HSE06 hybrid DFT gives PuTl3 [Pm-3m] a volume of 27 Å³ per atom. Measurements on GeF4 (I-43m) find a volume of 16.50 Å³/atom (diffraction). r2SCAN+D3(BJ) gives GeF4 [C2/c] (remark: doubtful: two programs disagree under rev-vdW-DF2) a volume of 13 Å³ per atom. r2SCAN meta-GGA predicts that ordered YTa0.5Nb0.5O4 [P-1] has a volume of 12 Å³ per atom. GGA-PBEsol predicts that NiGe2P3 [Cm] has a volume of 18 Å³ per atom. DFT-LDA predicts that NbPt2Co [P4/mmm] has a volume of 14 Å³ per atom. SevenNet-l3i5 (machine-learned potential) gives IrRu6 [R-3m] a volume of 14 Å³ per atom. HSEsol predicts that TaRh [Pmma] has a volume of 15 Å³ per atom. r2SCAN meta-GGA predicts that Pt10CdIn [Cmmm] (+1.6% biaxial strain in the (001) plane) has a volume of 16 Å³ per atom. r2SCAN meta-GGA gives MgRuO4 [I4_1/amd] a volume of 12 Å³ per atom. HSE06 hybrid DFT gives Ti3Nb3Ir2 [Pmm2] a volume of 16 Å³ per atom. r2SCAN meta-GGA gives Mn13Co2 [C2/m] (at 7.5 GPa) (remark: doubtful) a volume of 13 Å³ per atom. GGA-PBEsol gives Ca2BiNbO6 [C2/m] (-1% uniaxial strain along [010]) a volume of 14 Å³ per atom.